Computed values

crystal	symmetry	case	theory	remark	result	lab value
monoclinic IrSi	P2₁/c, #14	-	DFT-HSE06	-	average volume per atom 13.6 Å^3/atom	IrSi (Pnma): volume 13.99 Å³/atom (diffraction)
tetragonal LiCd₂AlSe₄	I4̄, #82	at 2 GPa	SevenNet-l3i5 (machine-learned potential)	-	average volume per atom 25.3 Å^3/atom	-
LaCd2SnGe	I4mm	-	r2SCAN+SOC	-	DOS within ~0.2 eV of EF 0.337 states/eV per atom	-
rhombohedral La₄Sc	R3̄m, #166	at 0.5 GPa	DFT-PBEsol	-	lowest zone-center optical phonon frequency (negative if imaginary) 31.03 cm-1	-
trigonal MgLaCu₂P₂	P3̄m1, #164	-	DFT-r2SCAN	-	heat of formation -0.81 eV atom⁻¹	-
SrGaSi	P-6m2	-	WC	-	DOS within ~0.2 eV of EF 0.385 states/eV per atom; average Fermi velocity 6.132 10⁵ m/s; polarization-averaged intraband plasma energy 4.264 eV; ab-plane unscreened plasma frequency 4.750 eV; ħω_p,c 3.069 eV; product of resistivity and electron mean free path, averaged over directions 18.95 10⁻¹⁶ Ω m²	-
hexagonal Fe₃PbSn₂	P6/mmm, #191	-	DFT-HSE06	not the ground state; doubtful	C44 30.44 GPa; Poisson's ratio (Voigt–Reuss–Hill average) 0.254; longitudinal sound velocity vl (polycrystalline) 3.899 km s⁻¹; vt (polycrystal) 2.240 km s⁻¹; elastic-constant Debye temperature TD 273.4 K	-
tetragonal Sc₄ZrN₄	I4/m, #87	-	DFT-PBEsol	-	average volume per atom 12.6 Å^3/atom	-